Simulation summary

The (110) surface of Fe3Co2Ni3 (P4mm) (6.9 Å film) was studied in SevenNet-l3i5 (machine-learned potential), where its surface energy σ equals 2.10 J/m^2.

GaTi$_3$Zn$_2$(101) (P4/mmm, #123) (8.1 Å thick layer) was studied in HSE, where its D(E) averaged from about 0.2 eV below to about 0.2 eV above E$_F$ equals 0.773 states/eV per atom.

Within mBEEF, the (110) surface of HfCrRuAl (F-43m) (6.6 Å film) (remark: doubtful: it includes the strain energy of another functional's geometry) is found to have a surface energy σ of 2.35 J/m^2.

Within HSE, ordered Hf$_{0.8}$Ti$_{0.2}$N(110) (I4/m, #87) (10.0 Å thick layer) is found to have a workfunction of 2.57 eV.

Within rev-vdW-DF2, Hf2GaC (R-3m) (remark: doubtful: it includes the strain energy of another functional's geometry) is found to have an enthalpy of formation of -0.89 eV atom⁻¹.

InS (R$\bar{3}$m, #166) was studied in HSE06+D3, where its mean atomic volume equals 27.1 Å3/atom. As measured, InS (Pnnm) has a volume of 23.29 Å³/atom (diffraction).

Within GGA-PBEsol, D019 Ir$_3$W(0001) (6.6 Å thick layer) is found to have a D(E) averaged from about 0.2 eV below to about 0.2 eV above E$_F$ of 0.644 states/eV per atom.

Within evGW@r²SCAN, a neutral Sn interstitial (Sn$_{\mathrm{i}}$) in O$_7$Si$_2$SnZn (C2/c, #15) (simulation box of 44 atoms) is found to have a theoretical largest gap near E$_F$ of 3.991 eV and a theoretical occupied-unoccupied gap of 3.991 eV.